At the ωB97M-V/SMD//B3LYP-D4 level, the aqueous-phase hydrolysis of the Ge-Te linkage by H3O⁺ in the GeH2(OH)-TeGeH3 cluster representing GeTe (3 more waters included explicitly, 1 mol dm⁻³ etchant, proceeds directly with no adduct) (remark: this method missed its lab check; probably too high, as the hydronium must stay beside the bond) shows a Gibbs energy barrier at 25 °C (largest rise from the reactants or any minimum reached first) of 106.5 kJ/mol, a log10 of the Eyring rate per bond in s⁻¹ (25 °C, 1 mol/L of etchant) of -5.9 and a log10 of the second-order Eyring rate constant per bond in L mol⁻¹ s⁻¹ (25 °C, dilute limit) of -5.9. According to r²SCAN ΔSCF on r²SCAN+rVV10 geometries, a Cl atom (in ClMoO; bonded to Mo) of reacted MoOCl4 (split into ClMoO (on Ru) and 3 × Cl (on Ru)) on bare Ru(0001) (coverage 0.99 per nm²) (remark: its lab check passed, but had no case like this; other products may be lower) has a core-level Cl 2p3/2 binding energy (from the Fermi level, calibrated to one measured line) of 198.28 eV. According to transition-state theory on ωB97M-V//r²SCAN+rVV10 (no better than guessing on published processes), the initial uptake of (cyclopentadienyl)trimethoxohafnium with no inhibitor on Si(100)-(2×1):H with one H per dimer atom versus amorphous SiO2 with 4.1 OH nm⁻² (p_precursor = 10 Pa) (remark: r2SCAN+rVV10 missed its lab check on sticking probabilities; first steps on ideal surfaces, not a film's selectivity; one patch of a glass that a learned potential made; the limits are for a further step that takes 1 s or no time; the slab has a lower form; this approach missed its lab check on selectivity) has a lower limit of log10 of the uptake rate on H-terminated Si over that on SiO2 (150 °C) of -16.4, a lower limit of log10 of the uptake rate on H-terminated Si over that on SiO2 (250 °C) of -14.7, a lower limit of log10 of the uptake rate on H-terminated Si over that on SiO2 (350 °C) of -12.7, a upper limit of log10 of the uptake rate on H-terminated Si over that on SiO2 (150 °C) of -9.7, a upper limit of log10 of the uptake rate on H-terminated Si over that on SiO2 (250 °C) of -9.3 and a upper limit of log10 of the uptake rate on H-terminated Si over that on SiO2 (350 °C) of -8.1. At the ωB97M-V/SMD//B3LYP-D4 with no outer waters level, [Sn(OH)3(H2O)3]+ in water (singlet state, octahedral geometry) shows a HOMO energy of -11.311 eV, a LUMO energy (may be a diffuse state) of 0.005 eV, a continuum solvation energy of -367.6 kJ/mol and a dipole moment (about the center of mass) of 7.59 D. At the PBEsol on rescaled r²SCAN geometries level, a neutral missing N atom in HfN [Fm-3m] (Δμ_N = 0 relative to the pure element) (remark: not checked against measurements) shows a formation energy of 3.35 eV. At the transition-state theory on optB88-vdW//r²SCAN+rVV10 level, (cyclopentadienyl)tris(dimethylamido)hafnium adsorbed on a full inhibitor layer of benzenethiol (bound by PhSH → C6H5* + S* + ½ H2; 2.0 per nm²), less one molecule per cell, on clean W(110) surface (lateral cell area 1.48 nm², under 10 Pa of gas) (remark: not checked against measurements; with estimated vibrations) shows a log10 of the equilibrium fractional coverage by the intact molecule, ignoring reactions (250 °C) of -6.1. At the CCSD(T)//ωB97X-D3(BJ) level, the gas-phase ion-pair dissociation e⁻ + SiCl(NH2) → Si(NH2)⁺ + Cl⁻ + e⁻ (remark: not checked against measurements) shows a thermochemical threshold energy at 0 K of 7.77 eV. According to harmonic transition-state theory on RPBE//rev-vdW-DF2, the elementary step Co(CH3N(CH2)CH2CH2N(CH3)CH3)Cl2* → CoCl2* + CH3N(CH2)CH2CH2N(CH3)CH3* over Al–Co-terminated CoAl(110) (remark: the barrier may be too low, as DFT didn't follow the whole path) has a log10 of the forward rate constant in s⁻¹ (200 °C) of 4.8, a log10 of the forward rate constant in s⁻¹ (300 °C) of 6.3, a log10 of the forward rate constant in s⁻¹ (400 °C) of 7.3 and a log10 of the backward rate constant in s⁻¹ (300 °C, per site at unit coverages) of 5.4. According to r²SCAN+rVV10, a polar o-phase (Pca21) HfO2 (100) film with 6 layers of metal ions and vacuum on both sides (polarization along c, H2O adsorbed on both sides, 1 per side per 25 Å² surface cell) (remark: not checked against measurements) has a mean bond length in cation layer 1 (counted from the surface, mean of both faces) of 2.103 Å, a mean bond length in cation layer 2 (counted from the surface, mean of both faces) of 2.125 Å and a mean bond length in cation layer 3 (counted from the surface, mean of both faces) of 2.129 Å. At the DFT-r2SCAN level, the Ga vacancy at the As core of the 30° Shockley partial in GaAs [F-43m] (Burgers vector 1/6⟨112⟩, line along ⟨110⟩, glide plane (111), core structure: glide set, with its core atoms paired along the line, one defect per 16.0 Å of line) (remark: not checked against measurements) shows a transition level above the bulk valence band (+1/-1, in the bulk) of 0.19 eV, a transition level above the bulk valence band (-1/-2, in the bulk) of 0.30 eV and a transition level above the bulk valence band (-2/-3, in the bulk) of 0.53 eV. According to DFT-HSE06, a Cu-on-In substitution in bixbyite In2O3 (charge +1, spin 3/2, on the In site with 6 O at a mean 2.18 Å, about C1 symmetry, nucleus: O with 1 Cu at 2.07 Å and 3 In at 2.18 to 2.26 Å, 2.07 Å from the atom with the most spin) (remark: the ground state is unsure) has a principal ¹⁷O hyperfine value (smallest in size) of -4.15 MHz, a principal ¹⁷O hyperfine value (middle in size) of -14.1 MHz, a principal ¹⁷O hyperfine value (largest in size) of -33.6 MHz and a core-polarization part of the isotropic ¹⁷O hyperfine coupling of 11.0 MHz. According to binary-encounter-Bethe (BEB) theory on Hartree-Fock orbitals with an ωB97M-V threshold, gaseous In(allyl)3 (name: tris(allyl)indium) (remark: not checked against measurements) has a total electron-impact ionization cross section at 8 eV of 0.0727 Å², a total electron-impact ionization cross section at 10 eV of 1.13 Å², a total electron-impact ionization cross section at 12 eV of 2.43 Å², a total electron-impact ionization cross section at 15 eV of 5.04 Å², a total electron-impact ionization cross section at 20 eV of 10.5 Å² and a total electron-impact ionization cross section at 30 eV of 18.6 Å². According to HSE06 ΔSCF on r²SCAN geometries, a Zn atom (neighbours O at 1.93, 2.00, 2.02, 2.07 and 2.48 Å; nearest metal Zn at 2.98 Å) in amorphous multicomponent oxide with In, Ga and Zn cations in a mole ratio of 4:2:3 (defect-free, melt-quenched sample 5) (remark: not checked against measurements; a learned potential made the glass) has a core-level Zn 2p binding-energy shift (relative to its element's mean in the defect-free film) of -0.11 eV. According to optB88-vdW on rev-vdW-DF2 geometries, an ordered monolayer of the phosphonic acid C11H25O4P (R-PO(OH)2 → RPO3H* + ½ H2, R = 11-hydroxyundecyl) on bare Co(0001) surface (remark: this kind of calculation missed its lab check) has a packing density with the lowest energy per molecule (out of 3.17, 3.81 and 4.76) of 4.76 molecules/nm². At the DFT-PBEsol level, ZrCu2Zn [Fm-3m] shows a lattice constant a of 6.123 Å. In the lab, it shows a = 6.18 Å (diffraction). According to PBEsol on rescaled r²SCAN geometries, cleavage on the (01-12) plane of SiC [P63mc] (4H polytype, a cut that shares one atomic plane's atoms between the two sides, with C outermost on both sides) (remark: not checked against measurements; this cut was chosen for its relaxed work, and a flat one may break fewer bonds) has a peak traction (in rigid separation, estimated at r2SCAN's peak opening) of 73.2 GPa.